| compound | symmetry | system | theory | remark | calculated minimum vertical band gap [eV] | experiment |
|---|---|---|---|---|---|---|
| TaVO$_5$ | Pmn2$_1$ | - | HSE06 hybrid DFT | - | 3.279 | - |
| GeTe | F-43m | - | rev-vdW-DF2 | doubtful: the gap is so narrow that the bands may be crossed or inverted | 1.082 | - |
| MgZn$_3$O$_4$ | C2/m | - | r2SCAN meta-GGA | - | 2.379 | MgZn3O4 (alloy, P63mc): band gap = 3.83 eV (film, optical absorption) |
| Zn$_2$Ga$_3$AlO$_8$ | R-3m | biaxially strained by -0.75% in the (0001) plane | PBE0@PBE | - | 5.585 | - |